Computed values

Formula, Space group, System, Theory, Volume [Å³ per atom], experiment
hexagonal MoNiGe, P-6m2, -, hybrid DFT (HSE06), 13.3, -
rhombohedral ordered In0.5Al0.5P0.5Sb0.5, R3m, -, hybrid DFT (HSE06), 27.4, -
orthorhombic ordered Si0.75Ge0.25O2, Pmmm, -, DFT-PBEsol, 8.2, -
tetragonal SrSnSSe, P4/mmm, -, DFT-PBEsol, 26.7, -
hexagonal Nb3Ti3Ge2Si, P-62m, -, DFT (r2SCAN), 16.2, -
tetragonal LaScPt2Zn, I-4m2, -, hybrid DFT (HSE06), 21.0, -
tetragonal LuSb2O4Cl, P4/mmm, +2.4% (100) biaxial strain, DFT-PBEsol, 15.4, -
orthorhombic La2Cu3Si, Pmm2, -, N12, 20.6, -
tetragonal CaFe2Al3, P4/mmm, -, hybrid DFT (HSE06), 16.7, -
monoclinic As3PS6, P2_1, -, r2SCAN+D3(BJ), 23.4, -
orthorhombic Ga3N2As, Imm2, -, DFT (r2SCAN), 14.5, -
tetragonal La2MgO2, I4/mmm, -, hybrid DFT (HSE06), 23.8, -
tetragonal ordered Sn0.125Si0.875, P-4m2, +1.2% (001) biaxial strain, GFN1-xTB (tight binding), 23.3, -
Ga3AlP3As, Amm2, -, GFN1-xTB (tight binding), 22.4, -
tetragonal NiAgIn4, P4/mmm, at 1.5 GPa, r2SCAN-L, 21.7, -
monoclinic Ba4PdP, P2/m, -, DFT-PBEsol, 45.9, -
monoclinic CdAlSiN3, P2_1, +1.5% (100) biaxial strain, SevenNet-0 (machine-learned potential), 11.8, -
monoclinic Cu2CdSnSSe3, Cm, -, DFT-PBEsol, 23.1, -
orthorhombic PtRhCuAl3, Pmm2, -, DFT-PBEsol, 16.0, -
tetragonal VCuPd2, P4/mmm, -, DFT-PBEsol, 13.3, -
cubic KPN2, Fd-3m, -, DFT-PBEsol, 12.9, -
tetragonal CaLa2Pt3, P4/mmm, -, PET-OMat-S (machine-learned potential), 23.7, -
trigonal Te (tellurium), P3_121, at 0.5 GPa, hybrid DFT (HSE06), 34.7, Te (P3121) at ambient pressure: volume = 33.94 Å³/atom (diffraction)
orthorhombic Hf3TaC2N2, Cmmm, -, DFT (LDA), 11.3, -
AlIn3O4, Amm2, -, PBEsol+D3(BJ)-ATM, 16.4, -
monoclinic Si (elemental silicon), C2/m, -, spline MEAM (force field), 20.4, Si (Fd-3m): volume = 20.02 Å³/atom (diffraction)
rhombohedral ZrS2 (zirconium disulphide), R-3m, -, HSE06+D3(BJ), 21.6, -
cubic Cs2NaAsBr6, Fm-3m, -, DFT (LDA), 31.2, -
MgGeF4, Amm2, -, PET-MAD-S 1.6 (machine-learned potential), 12.0, -
orthorhombic Pd6Cu2AuZn3, Cmmm, -, MACE-MPA-0 (machine-learned potential), 14.7, -
tetragonal RuAl2, I4/mmm, +1.5% [001] uniaxial strain, N12, 13.7, -
monoclinic Ca2Co2Ge2C, C2/m, -, PET-OMat-S (machine-learned potential), 16.8, -